DFT results

crystal & symmetry & method & remark & result & experimental value \\
\hline
Cs2CdO2 & No. 139 & r²SCAN & - & formation energy -1.20 eV/atom & - \\
VBr2 & P-3m1 & r²SCAN+U+rVV10 & - & spin polarisation of a current along its best direction 0.0 %; largest altermagnetic splitting 0.00 eV; mean altermagnetic splitting 0.000 eV & - \\
EuCuTeF & No. 129 & r²SCAN+rVV10 & the magnetic order is undecided & magnetic moment 1.75 μB/atom & - \\
CuCr2S3Cl & No. 166 & r²SCAN & - & largest atomic moment 2.80 μB; magnetisation 0.56 T; lead of parallel spins over the best other order 6 meV per magnetic atom & CuCr2S3Cl (spinel, Fd-3m): saturation moment per atom = 0.734 μB \\
Cu2B6S3 & No. 98 & r²SCANh & - & magnetic moment 0.00 μB/atom & - \\
HgO2 (mercuric peroxide) & No. 12 & HSE06 & - & calculated least direct gap 2.79 eV & - \\
SiAs (silicon monoarsenide) & No. 194 & r²SCAN & - & volume 23.9 Å³/atom & - \\
CsRbPa2S6 & No. 123 & HSE06 & - & calculated least direct gap 2.11 eV & - \\
LiAuF4 (lithium tetrafluoroaurate) & No. 15 & r²SCAN & - & volume 12.8 Å³/atom & volume = 12.22 Å³/atom (diffraction) \\
cristobalite-type boron arsenate & - & the Bethe-Salpeter equation (on r²SCAN's bands) & - & binding energy of the lowest singlet exciton by the Bethe-Salpeter equation 1.832 eV; height of the first bright exciton above the lowest singlet 0.000 meV; total oscillator strength of the first bright exciton 0.24 per nm³; best-polarised oscillator strength of the first bright exciton 0.4 per nm³; height of the lowest singlet exciton above the lowest triplet 583.0 meV & - \\
NaMnSb & Pnma & r²SCAN+rVV10 & - & density 4.69 g/cm³; energy above competing phases 50 meV/atom; cohesive energy 2.91 eV/atom & NaMnSb (Cu2Sb type, P4/nmm): density = 4.39 g/cm³ (measured density) \\
BPH3F5 & No. 1 & r²SCAN+D4 & - & volume 10.7 Å³/atom & - \\